DFT results

PBEsol predicts that Cu2Te2S (space group C2/m) (-3% biaxial strain parallel to (001)) has a lowest zone-center optical phonon frequency (negative if imaginary) of 34.46 cm^-1.
HSE06 predicts that NbNiAg (space group P6_3/mmc) has a density of states within about 0.2 eV of the Fermi energy of 0.622 states/eV per atom.
r2SCAN predicts that Ga4Al2As5P (space group Cm) has a direction-averaged optical dielectric constant of 9.707 and a directionally averaged long-wavelength refractive index of 3.116.
sX-LDA gives In3Al2AsSb4 (space group R3m) (remark: doubtful: the gap is so narrow that the bands may be crossed or inverted) a calculated bandgap of 0.06 eV.
PBEsol predicts that RuOF (space group P3m1) has a calculated bandgap of 0.00 eV.
r2SCAN predicts that Ni2CuIn (space group I4/mmm) has a density of states within about 0.2 eV of the Fermi energy of 0.351 states/eV per atom, a mean magnitude of the group velocity on the Fermi surface of 6.892 10⁵ m/s, an orientationally averaged unscreened plasma frequency of 6.081 eV, a basal-plane Drude plasma energy ħω_p of 5.206 eV, an ω_p ∥ c of 7.532 eV and a direction-averaged ρλ of 10.01 10⁻¹⁶ Ω m².
HSE06 gives RbSnInBr4Cl2 (space group C2) a calculated minimum direct band gap of 3.419 eV.
PBEsol predicts that VN (space group I41md) has a volume per atom of 8.3 A^3/atom. Experimentally, VN (Fm-3m) has a volume of 8.79 Å³/atom (diffraction).
PBEsol predicts that FrInO2 (space group I-42d) (under uniaxial strain of +2% in the [100] direction) has a lowest zone-center optical phonon frequency (negative if imaginary) of 57.33 cm^-1, a direction-averaged optical dielectric constant of 4.238 and a directionally averaged long-wavelength refractive index of 2.059.
HSE06 predicts that AlB2 (space group P6/mmm) (under uniaxial strain of +0.5% in the [0001] direction) has a calculated bandgap of 0.00 eV.
HSE03 predicts that antiperovskite Mn4N (space group Pm-3m) (at 3 GPa) has a calculated bandgap of 0.00 eV.
r²SCAN+D4 predicts that Sr5SeS3Te (space group Cm) (remark: doubtful: it includes the strain energy of another functional's geometry) has an E_form of -2.36 eV/atom.